formula; symmetry; case; method; remark; result; measured
nickeline (AsNi); #194; +3% biaxial strain in the (10-10) plane, other dimensions held; revTPSS; -; "electronic DOS in a window of about ±0.2 eV centered on the Fermi energy 0.580 states/eV per atom; ⟨v_F⟩ 5.475 10⁵ m/s; strain energy 23.06 meV/atom; ⟨σ_∥⟩ (tension positive) 8.395 GPa"; -
V5RhIn2; P-4m2; -; r2SCAN-L; -; electronic DOS in a window of about ±0.2 eV centered on the Fermi energy 0.724 states/eV per atom; -
Co6MnV; #187; -; PBEsol; -; "electronic DOS in a window of about ±0.2 eV centered on the Fermi energy 1.256 states/eV per atom; G_H 154.7 GPa; isotropic Young's modulus in the Voigt–Reuss–Hill (VRH) scheme 394.2 GPa; elastic modulus C11 515.0 GPa; elastic modulus C12 187.7 GPa; elastic modulus C13 159.3 GPa"; -
CaNiO2; #123; at 8 GPa; r2SCAN-L; doubtful: the average over energy may be far from the value at the Fermi level itself, and can even change the other way; electronic DOS in a window of about ±0.2 eV centered on the Fermi energy 0.508 states/eV per atom; -
COV2; #194; +2.4% shear strain between [0001] and [1-100]; PBEsol; -; "electronic DOS in a window of about ±0.2 eV centered on the Fermi energy 0.618 states/eV per atom; strain energy 1.587 meV/atom; tangential stress 2.302 GPa"; -
Au4B; R-3m; -; LDA; -; electronic DOS in a window of about ±0.2 eV centered on the Fermi energy 0.331 states/eV per atom; -
Mg2RuCu; P4/mmm; -; SCAN; -; "electronic DOS in a window of about ±0.2 eV centered on the Fermi energy 0.434 states/eV per atom; ⟨v_F⟩ 4.820 10⁵ m/s"; -
PdTaTe4; #8; -0.5% biaxial strain in the (100) plane; LDA; -; electronic DOS in a window of about ±0.2 eV centered on the Fermi energy 0.564 states/eV per atom; -
CuTa9; #65; -; AM05; -; electronic DOS in a window of about ±0.2 eV centered on the Fermi energy 1.241 states/eV per atom; -
Ba2GaMg4Sn3; #115; -; optB88-vdW; -; electronic DOS in a window of about ±0.2 eV centered on the Fermi energy 0.379 states/eV per atom; -
BiIn4S3; #139; at 1.5 GPa; r²SCAN; -; electronic DOS in a window of about ±0.2 eV centered on the Fermi energy 0.344 states/eV per atom; -
GePt3S4; #25; -; HISS; doubtful: it relaxed to a cell whose proportions differ from the given one's by over 8%; electronic DOS in a window of about ±0.2 eV centered on the Fermi energy 0.405 states/eV per atom; -
Cu2MnPt; #123; at 7.5 GPa; r²SCAN; -; "electronic DOS in a window of about ±0.2 eV centered on the Fermi energy 0.205 states/eV per atom; ⟨v_F⟩ 7.561 10⁵ m/s; spin polarisation of the electronic states near the Fermi level -11.62 %; max. atomic spin moment m_s 4.112 μ_B; orbital part of the moment on the most strongly magnetic element 0.013 μ_B"; -
LaOScTe2; #129; -; WC; -; electronic DOS in a window of about ±0.2 eV centered on the Fermi energy 0.255 states/eV per atom; -
CuAl2-type FeGe2; -; -1.5% uniaxial strain along [001]; PBEsol; -; "electronic DOS in a window of about ±0.2 eV centered on the Fermi energy 0.472 states/eV per atom; spin polarisation of the electronic states near the Fermi level -25.71 %; max. atomic spin moment m_s 1.168 μ_B; strain energy 2.822 meV/atom; uniaxial stress σ (positive in tension) -4.382 GPa"; unstrained FeGe2 (tetragonal Al2Cu type, I4/mcm): ordered moment = 1.2 μB (for Fe)
Ti2GaC MAX phase; P63/mmc; +3% biaxial strain in the (11-20) plane; PBEsol; -; "electronic DOS in a window of about ±0.2 eV centered on the Fermi energy 0.343 states/eV per atom; strain energy 22.38 meV/atom; ⟨σ_∥⟩ (tension positive) 9.271 GPa"; -
Co3GeSi; #63; -2.4% biaxial strain in the (001) plane, other dimensions held; AM05; -; "electronic DOS in a window of about ±0.2 eV centered on the Fermi energy 0.605 states/eV per atom; spin polarisation of the electronic states near the Fermi level -13.08 %; max. atomic spin moment m_s 0.561 μ_B"; -
Ni; #166; -; PBEsol; -; "electronic DOS in a window of about ±0.2 eV centered on the Fermi energy 1.772 states/eV per atom; ⟨v_F⟩ 2.183 10⁵ m/s; spin polarisation of the electronic states near the Fermi level -80.70 %; G_H 97.94 GPa; isotropic Young's modulus in the Voigt–Reuss–Hill (VRH) scheme 257.2 GPa; elastic modulus C11 383.2 GPa"; "Ni (Fm-3m): shear modulus = 77 GPa (approximate); Ni (fcc, Fm-3m): Young's modulus = 200 GPa (298 K)"
Ca2O6RhRu; #12; -; mBEEF; -; electronic DOS in a window of about ±0.2 eV centered on the Fermi energy 0.574 states/eV per atom; -
C3PbSi; #160; -; rev-vdW-DF2; -; electronic DOS in a window of about ±0.2 eV centered on the Fermi energy 0.297 states/eV per atom; -
Au8Li; #139; on the lattice of Pt8Li; PBEsol; -; "electronic DOS in a window of about ±0.2 eV centered on the Fermi energy 0.237 states/eV per atom; G_H 53.78 GPa; isotropic Young's modulus in the Voigt–Reuss–Hill (VRH) scheme 152.2 GPa; elastic modulus C11 411.3 GPa; elastic modulus C12 215.4 GPa; elastic modulus C13 274.3 GPa"; -
Al3IrO; #167; -; PBEsol; -; electronic DOS in a window of about ±0.2 eV centered on the Fermi energy 0.262 states/eV per atom; -
CoMn; #62; -; LDA; -; electronic DOS in a window of about ±0.2 eV centered on the Fermi energy 1.105 states/eV per atom; -
Ni2TaZn; #123; -; HSEsol; -; electronic DOS in a window of about ±0.2 eV centered on the Fermi energy 0.410 states/eV per atom; -
CuPt5; #189; +1.8% shear strain between [0001] and [1-100]; r2SCAN+SOC; -; electronic DOS in a window of about ±0.2 eV centered on the Fermi energy 1.472 states/eV per atom; -
CsPrS2; R-3m; at 1 GPa; HSE06; -; "electronic DOS in a window of about ±0.2 eV centered on the Fermi energy 0.641 states/eV per atom; spin polarisation of the electronic states near the Fermi level 100 %; max. atomic spin moment m_s 2.025 μ_B"; -
AgCu7; #187; at 12 GPa; PBEsol; -; electronic DOS in a window of about ±0.2 eV centered on the Fermi energy 0.311 states/eV per atom; -
GaNiPdPt; #47; -; r²SCAN; -; "electronic DOS in a window of about ±0.2 eV centered on the Fermi energy 0.593 states/eV per atom; ⟨v_F⟩ 3.248 10⁵ m/s; spin polarisation of the electronic states near the Fermi level -59.39 %; max. atomic spin moment m_s 0.671 μ_B"; -
FeRh4ZnSn2; P4/mmm; -; HSE12; not the ground state; "electronic DOS in a window of about ±0.2 eV centered on the Fermi energy 0.281 states/eV per atom; spin polarisation of the electronic states near the Fermi level -39.25 %; max. atomic spin moment m_s 3.730 μ_B"; -
AlHf2N5TiW; #44; +1% uniaxial strain along [010]; HLE17; -; electronic DOS in a window of about ±0.2 eV centered on the Fermi energy 0.441 states/eV per atom; -
Ca2CuFe2; #71; -; HSE06; "not the ground state; doubtful: it relaxed to a cell whose proportions differ from the given one's by over 8%"; "electronic DOS in a window of about ±0.2 eV centered on the Fermi energy 0.469 states/eV per atom; spin polarisation of the electronic states near the Fermi level -22.29 %; max. atomic spin moment m_s 3.312 μ_B"; -
CoSi2; #12; -; HSE03; -; electronic DOS in a window of about ±0.2 eV centered on the Fermi energy 0.303 states/eV per atom; -